According to HSE06@PBE, cubic perovskite YAlO3 [Pm-3m] (at 10 GPa) has a calculated band gap of 4.7 eV.
According to LDA, Cs$_2$SnBrClI$_4$ [I4mm] (-1.5% (001) biaxial strain) has a volume of 35 Å³/atom.
At the HSE06 level, a nanosheet of molybdenum ditelluride shows a calculated smallest direct gap of 1.684 eV.
At the PBEsol level, zinc silicon arsenide [P4/mmm] shows a volume of 17 Å³/atom.
According to r2SCAN, fluorite-type nickel disilicide (at a pressure of 3 GPa) has a volume of 13 Å³/atom. When NiSi2 (Fm-3m) at ambient pressure is measured, the volume is 13.17 Å³/atom (diffraction).
At the PBEsol level, Cd$_2$PI [R3m] (+1.5% equibiaxial strain in (0001), other strain components zero) shows an energy relative to the unstrained cell of 4.036 meV/atom and a mean in-plane stress, positive in tension of 1.466 GPa.
According to PET-MAD-S 1.6 (machine-learned potential), Al5PAs4 [R3m] has a lowest optical phonon at the zone centre (negative if imaginary) of 53.48 cm⁻¹.
At the LDA level, Sc$_2$InYN$_4$ [P2/m] shows a volume of 12 Å³/atom.
According to PBEsol, Cd5SeTe4 [I-4] (+4.5% uniaxial strain along [110], other dimensions held) has a hole mass (harmonic mean over directions) of 0.139 m_e, an energy relative to the unstrained cell of 11.88 meV/atom and a uniaxial stress, positive in tension of 2.652 GPa.
According to MACE-MPA-0 (machine-learned potential), GeSc$_2$TiO$_6$ [R3] has an elastic constant C44 of 55.51 GPa, a Poisson's ratio (Hill average) of 0.359, a longitudinal speed of sound in a polycrystal of 6.858 km/s, a transverse speed of sound in a polycrystal of 3.216 km/s and an elastic Debye temperature of 468.0 K.
According to PBE+D3(BJ), wurtzite GaP [P63mc] has a volume of 21 Å³/atom. Measurements on GaP (F-43m) find a volume of 20.24 Å³/atom (diffraction).
According to rVV10, PtMo3Te8 [Pmm2] (+1.5% biaxial strain in the (010) plane) has a longest distance from Mo to its first shell of neighbours of 3.193 Å and a strain normal to the (010) plane of -1.254 %.
At the SevenNet-0 (machine-learned potential) level, trigonal magnesium arsenide shows an elastic constant C44 of 19.11 GPa, a Poisson's ratio (Hill average) of 0.357, a longitudinal speed of sound in a polycrystal of 4.667 km/s, a transverse speed of sound in a polycrystal of 2.198 km/s and an elastic Debye temperature of 263.9 K.
According to PBE, Bi$_3$AlO$_6$ [R3] has a calculated smallest direct gap of 2.535 eV.
At the PBEsol level, a nanosheet of PdTa$_2$S$_5$Se (remark: doubtful) shows a work function of 5.5 eV.
According to PBEsol, ZnAuInO$_4$ [R3m] has a formation energy of -0.9 eV/atom.